Calculated properties

We ran r2SCAN meta-GGA on CaBeTeO5 (C2/c) and found that its atomic volume is 11.3 Å^3/atom.

When BiScSbO6 (P-31c, trigonal) is calculated with r2SCAN meta-GGA, the atomic volume is 12.9 Å^3/atom.

When potassium copper phosphate (KCuPO4) (Pbca, orthorhombic) is calculated with r2SCAN+U, the atomic volume is 14.6 Å^3/atom. In the lab, it shows a volume of 14.68 Å³/atom (diffraction).

We ran r2SCAN meta-GGA on Sr2Mg4Pt3 (P-62m, hexagonal) and found that its atomic volume is 22.5 Å^3/atom.

When LaAs5 (P2_1/m, monoclinic) is calculated with r2SCAN meta-GGA, the atomic volume is 25.0 Å^3/atom.

We ran r2SCAN meta-GGA on NiRuGaAl (Pmmm, orthorhombic) and found that its atomic volume is 12.6 Å^3/atom.

We ran r2SCAN meta-GGA on CaAl3AmO7 (P2_1, monoclinic) and found that its atomic volume is 12.8 Å^3/atom.

When K4V2O5Se2 (C2/m, monoclinic) is calculated with r2SCAN meta-GGA, the atomic volume is 22.0 Å^3/atom.

When Li3Y2NpTe6 (C2/m) is calculated with r2SCAN+rVV10, the atomic volume is 28.9 Å^3/atom.

We ran r2SCAN meta-GGA on NdRu4B4 (I4_1/acd, tetragonal) and found that its atomic volume is 11.8 Å^3/atom.

When Ag3PtBr6F2 (C2/m, monoclinic) is calculated with r2SCAN+rVV10, the atomic volume is 23.2 Å^3/atom.

We ran r2SCAN+U on Na3Ni2RuO6 (C2/m, monoclinic) and found that its atomic volume is 10.5 Å^3/atom.

We ran r2SCAN meta-GGA on PbReO4I (Pmn21) and found that its atomic volume is 20.4 Å^3/atom.

We ran r2SCAN meta-GGA on Rb2Cu3InF12 (C2/m) and found that its atomic volume is 15.4 Å^3/atom.

When Sc2ZrZn6 (P6/mmm, hexagonal) is calculated with r2SCAN meta-GGA, the atomic volume is 17.1 Å^3/atom.

We ran r2SCAN meta-GGA on Nb6Mo3Ru (P2_1/m, monoclinic) and found that its atomic volume is 16.7 Å^3/atom.

When Zr3Pt3Zn2Al (Amm2, orthorhombic) is calculated with r2SCAN meta-GGA, the atomic volume is 17.5 Å^3/atom.

We ran r2SCAN+rVV10 on CsMgZnCl5 (C2/c) and found that its atomic volume is 27.4 Å^3/atom.

We ran r2SCAN meta-GGA on CsScSn2F8 (P-1) and found that its atomic volume is 19.2 Å^3/atom.

We ran r2SCAN+rVV10 on CrV2Se6 (C2/m, monoclinic) and found that its atomic volume is 20.8 Å^3/atom.

We ran r2SCAN meta-GGA on MgHf5Pd6 (Immm) and found that its atomic volume is 18.1 Å^3/atom.

When chromium diselenide (CrSe2) (R3m, rhombohedral) is calculated with r2SCAN+rVV10, the atomic volume is 20.2 Å^3/atom.

We ran r2SCAN+rVV10 on C30H30N2O16Tm2 (P-1, triclinic) and found that its atomic volume is 9.6 Å^3/atom.

When TiNbWAl (P4mm, tetragonal) is calculated with r2SCAN meta-GGA, the atomic volume is 16.5 Å^3/atom.